Simulation summary

When SrTaSbO₆ (space group F-43m) is calculated with GW (G0W0 from PBE), the calculated minimum vertical band gap is 4.895 eV.
Measurements on unstrained FeSe2 (Pnnm) find a band gap of 0.9 eV. When marcasite-type FeSe₂ (+1.5% uniaxial strain along [001]) is calculated with HSE06 hybrid DFT (remark: doubtful), the calculated VBM–CBM gap is 1.71 eV.
When MnP-type FeP (space group Pnma) (+2.25% shear strain between [010] and [001]) is calculated with DFT (PBEsol), the total magnetic moment per atom is 0.00 μ_B/atom.
We ran PBE+D2 on K2VSbO6 (space group Fm-3m) (at 9 GPa) and found that its calculated VBM–CBM gap is 1.27 eV.
When PbCa2F6 (space group P-3m1) is calculated with PET-MAD-S 1.6 (machine-learned potential), the enthalpy of formation is -3.69 eV/atom.
Experimentally, HfSiO4 (amorphous) at ambient pressure has a band gap of 6.0 eV. When HfSiO4 (space group Cmmm) (at 1.5 GPa) is calculated with PBE0@PBE, the calculated VBM–CBM gap is 4.52 eV.
As measured, CdS (F-43m) has a highest zone-centre phonon of 246 cm⁻¹ (film, 4.1 nm, 100 K, in situ resonant Raman). We ran CHGNet 0.3.0 (machine-learned potential) on hexagonal CdS (+4.5% shear strain between [0001] and [1-100]) (remark: without LO-TO splitting) and found that its highest phonon wavenumber at q = 0 (without LO–TO splitting) is 271 cm⁻¹.
Experimentally, LaFeO3 (Pnma) has an ordered moment of 3.77 μB (powder, for Fe, time-of-flight neutron diffraction). When the lanthanum iron oxide LaFeO₃ (space group R-3c) (started as R3c) is calculated with DFT (PBE), the electronic DOS in a window of about ±0.2 eV centered on the Fermi energy is 0.475 states/eV per atom, the spin polarization near EF is -60.42 % and the largest atomic spin magnetic moment is 2.956 μ_B.